anti-CdI2-type Ti2O (space group P-3m1), +4.5% shear strain between [0001] and [1-100]
functional: TM
electronic density of states near the Fermi level (within about 0.2 eV): 0.360 states/eV per atom
average Fermi velocity: 3.927 10⁵ m/s
strain energy: 8.527 meV/atom
τ: 4.915 GPa

YMn₂C₂ (space group I4/mmm), ↑↓↑↓ spin stacking of (110) planes
functional: LDA
magnetic moment per atom: 0.0 μB/atom

C₂H₆O₂S (space group Cmcm)
functional: HSE06+D3
effective mass of electrons: 0.64 m0

Ca₄TeSF₄ (space group Cmmm)
functional: HSE06+BSE
optical transition energy (median): 5.617 eV

SnSi5C6 (space group R3)
functional: r²SCAN+rVV10
effective mass of electrons: 0.38 m0

YIn2AlN4 (space group C2/m)
functional: PBEsol
effective mass of electrons: 0.14 m0

melilite-type Sr₂MnGe₂OS₆, magnetic ordering: ferromagnetic
functional: HISS
magnetic moment per atom: 0.4 μB/atom

Cu4AgAl5 (space group P4/mmm), -1.2% uniaxial strain along [110]
functional: r²SCAN+SOC
electronic density of states near the Fermi level (within about 0.2 eV): 0.305 states/eV per atom

Ag₉Cu (space group C2/m), ε_[001] = +2%, uniaxial
functional: GFN1-xTB (tight binding)
strain energy: 0.720 meV/atom
axial stress under uniaxial loading (tensile positive): 0.813 GPa

Fe₅Zn (space group P4/mmm)
functional: BLYP
magnetic moment per atom: 1.9 μB/atom

Ba₂Mn₂Rh₂As₃P (space group C2)
functional: LDA
electronic density of states near the Fermi level (within about 0.2 eV): 0.586 states/eV per atom

NpSn₃ (space group Pm-3m), +1.5% isotropic strain within the (001) plane
functional: r2SCAN
computed bandgap: 0.0 eV
measured: unstrained NpSn3 (Pm-3m): band gap 0 eV (a metal, no gap)

SiC (silicon carbide) (space group P3m1)
functional: LDA
atomic volume: 10 Å³ per atom
measured: SiC (R3m): volume 10.33 Å³/atom (diffraction)

CSi5 (space group R32), -0.5% biaxial strain in the (0001) plane
functional: N12
atomic volume: 15 Å³ per atom

Mn₃As (space group Pm-3n)
functional: HISS
computed bandgap: 0.0 eV

C₆H₈N₁₀O₁₀ (space group P-1), +0.8% isotropic strain within the (010) plane
functional: HSE06+D3
computed minimum direct band gap: 3.619 eV
strain energy: -0.117 meV/atom
half-trace of the in-plane stress tensor (compression negative): 0.327 GPa